crystal  symmetry  case  theory  calculated bandgap energy [eV]  experiment
AlGaNP  Pmc21  3 GPa  HSEsol  1.0  -
AlNaAsH  P63mc  -  evGW@r²SCAN  3.5  -
Eu2PdPtGe6  Amm2  -  r2SCAN  0.0  -
Zr-Ni-Ag compound ZrNi4Ag  F-43m  +2.4% (001) biaxial strain, out-of-plane dimension fixed  r2SCAN  0.0  -
Heusler Co2MnGa  Fm-3m  +1.6% uniaxial strain along [110], other dimensions held  optB86b-vdW  0.0  unstrained Co2MnGa (L2_1 full Heusler, Fm-3m): band gap = 0 eV (metallic, no gap)
ordered Hf0.75Zr0.25S2  C2/m  -  MS0  0.9  -
MgBe2N2  P-3m1  -  r²SCANh  5.5  -
RbLiCd3O4 (rubidium lithium cadmium oxide)  Cm  -  HSE06  2.1  -
Ga3N2As  P3m1  biaxial ε_∥ = -2%, (10-10) plane  mBEEF  0.0  -
Ba2CaWO6  C2/m  +2% uniaxial strain along [001]  rMGGAC  3.5  unstrained Ba2CaWO6 (I4/m): optical gap = 3.6 eV (at room temperature, from the onset of optical absorption)
Sc3ZrAs2  P-4m2  -  LDA  0.0  -
Ta-W-Mo compound Ta2W2Mo  I4mm  -  HSE12s  0.0  -
ordered AlSnSe1.5S0.5  Fmm2  -3% uniaxial deformation along [010]  HSE06  0.0  -
Fe-Pt-Pd compound Fe2PtPd  P4/mmm  +2.4% (001) biaxial strain, out-of-plane dimension fixed  HSE06  0.0  -
Ca5SrS2Se4  C2/m  -  r2SCAN  2.5  -
Ti4ZrV3C4 (titanium zirconium vanadium carbide)  R3m  -  r²SCAN+SOC  0.0  -
ordered Ba0.5Sr0.5PdP  P-3m1  -  LDA  0.0  -
VGeO4  I-4  -3% strain along the [001] axis, no transverse cell relaxation  HSE06  2.7  -
Ca-Mg compound CaMg3  P63/mmc  -  N12-SX  0.0  -
La2Sc2InN5 (lanthanum scandium indium nitride)  R3m  at the lattice parameters of Y2Sc2InN5  rev-vdW-DF2  0.2  -
LaHg3Al  I4mm  -1% biaxial strain in the (001) plane  HSE06  0.0  -
AlNbO4  F-43m  -  HSE06  6.6  -
ScAuO2 (scandium gold oxide)  P63/mmc  biaxial ε_∥ = +1%, (0001) plane  optB88-vdW  2.0  -
YScIn2N4 (yttrium scandium indium nitride)  R-3m  5 GPa  MVS  2.5  -